wurtzite InP, (10-10) surface, d_slab = 10.9 Å by DFT-PBEsol → electron affinity 4.2 eV; vs experiment: InP (cubic, F-43m): electron affinity = 4.4 eV
InGaS₃ in Cm by HSE06@PBE → calculated VBM–CBM gap 1.9 eV; vs experiment: InGaS3 (P61): band gap = 2.73 eV (imaging spectroscopic ellipsometry)
SnSi₂CGe₂ in P3m1, Bi_{Ge} (next to 3 Si and 1 Sn), substitution level 1/8 by rev-vdW-DF2 (remark: doubtful: it includes the strain energy of another functional's geometry) → ΔE_sub 1.7 eV
NiGa2S4 in P-3m1, sheet, 1 layer by vdW-DF-cx → WF 4.3 eV
ordered Mg₁.₅Zn₀.₅SiO₄ in P-3m1 by rigid-ion Morse (force field) → bulk modulus B_0 113 GPa
SnGe in Fmmm, neutral Sn vacancy, under +3% of biaxial strain in the (001) plane, 36-atom cell, Sn-rich by DFT-r2SCAN (remark: doubtful: it includes the strain energy of another functional's geometry) → energy of formation 0.9 eV
SnSSe in P-3m1, 2D sheet, number of layers: 2 by PBE0@PBE → calculated minimum vertical band gap 2.650 eV
SnPt3S2Se6, sheet by DFT-PBEsol → formation enthalpy -0.4 eV per atom
β-InSe, 2D sheet, number of layers: 2 by PBE+D3(BJ) → IP 5.7 eV
LaAlRu in Imma by DFT-PBE → N(E) within ~0.4 eV of E_F 0.737 states/eV per atom
Cs₂SrV₄O₁₂ in P4/mmm, F_{O} (2-fold site), with 8.33% fluorine by DFT-PBE → net spin magnetic moment per cell 1 μ_B, max. atomic spin moment m_s 0.264 μ_B
ilmenite CdTiO₃, (10-11) surface, d_slab = 8.7 Å by DFT-r2SCAN → electron affinity 3.3 eV